Simulation summary

Calculations on K3Na3SbAs2H3 (R3) with HSE06 hybrid DFT yield a theoretical bandgap energy of 1.45 eV.
With HSE06 hybrid DFT, we obtain for CaAlGaTe4 (Ama2) a theoretical bandgap energy of 1.49 eV.
With DFT-LDA, we obtain for Ca2ZnCd3Ga2Al2 (C2) (+0.75% shear strain between [001] and [010]) a theoretical bandgap energy of 0.00 eV.
Calculations on SrCaS4 (P2/c) with r2SCAN+rVV10 yield a theoretical bandgap energy of 1.91 eV.
With DFT (PBEsol), we obtain for Sr3PbO4 (Amm2) a theoretical bandgap energy of 1.71 eV.
With r2SCAN+rVV10, we obtain for kesterite copper zinc tin selenide (at 4.5 GPa) a theoretical bandgap energy of 0.24 eV. Experiment gives Cu2ZnSnSe4 (kesterite, I-4) at ambient pressure a band gap of 1.0 eV (approximate value).
With HISS, we obtain for MgZnO2 (C222) (on the lattice of CdZnO2) a theoretical bandgap energy of 3.95 eV. Measurements on Mg0.5Zn0.5O (alloy) find a band gap of 4.5 eV (film).
With DSH, we obtain for RbO (Immm) a theoretical bandgap energy of 5.88 eV.
Calculations on Au2CdSiTe4 (I-42m) with OFR2 yield a theoretical bandgap energy of 0.00 eV.
Calculations on Ag2GaAlS4 (I-4) with HSE06 hybrid DFT yield a theoretical bandgap energy of 2.74 eV.
Calculations on K2Li2TiTe4 (C222) with HSE06 hybrid DFT yield a theoretical bandgap energy of 1.91 eV.
With HSE06 hybrid DFT, we obtain for Rb3InP2 (Ibam) (on the lattice of K3InP2) a theoretical bandgap energy of 1.61 eV.
Calculations on MgZn3S4 (R3m) with vdW-DF3-opt2 yield a theoretical bandgap energy of 2.10 eV. In the lab, Zn0.75Mg0.25S (alloy, P63mc) shows a band gap of 3.95 eV (film, 300 K, optical transmission).
Calculations on stannite Cu2CdGeSe4 (I-42m) with DFT-LDA yield a theoretical bandgap energy of 0.00 eV. In the lab, Cu2CdGeSe4 (I-42m) shows a band gap of 1.2 eV (tetragonal stannite, single crystal, 300 K, optical absorption).
With MN12-SX, we obtain for RhAsSe (P2_13) a theoretical bandgap energy of 1.88 eV.
With HSE06 hybrid DFT, we obtain for LiHfNO (Pmmn) a theoretical bandgap energy of 3.14 eV.
With mBEEF, we obtain for CdPtH6 (R-3) a theoretical bandgap energy of 1.07 eV.
Calculations on Zn6S5O (Pm) with DFT-LDA yield a theoretical bandgap energy of 0.75 eV.
Calculations on AsSBr (P-1) (at 6 GPa) with DD-r2SCANH yield a theoretical bandgap energy of 1.64 eV. Experiment gives AsSBr (phase not stated) at ambient pressure an optical gap of 2.67 eV (absorption edge).
With HSE06 hybrid DFT, we obtain for Ti3Zn2Ga (P4/mmm) (+1.5% biaxial strain in the (001) plane, other dimensions held) a theoretical bandgap energy of 0.00 eV.
With GW (G0W0 from HSE06), we obtain for KInC2O6 (R-3) (+1.6% biaxial strain in the (0001) plane, other dimensions held) a theoretical bandgap energy of 6.94 eV.
Calculations on Sn4MgSe2Te3 (R3m) (on the lattice of Pb4MgSe2Te3) with HISS yield a theoretical bandgap energy of 0.47 eV.
With HSE06 hybrid DFT, we obtain for NaRhTe2 (R3m) a theoretical bandgap energy of 0.62 eV.
With DFT (PBEsol), we obtain for SrPtSb (P6_3/mmc) a theoretical bandgap energy of 0.00 eV.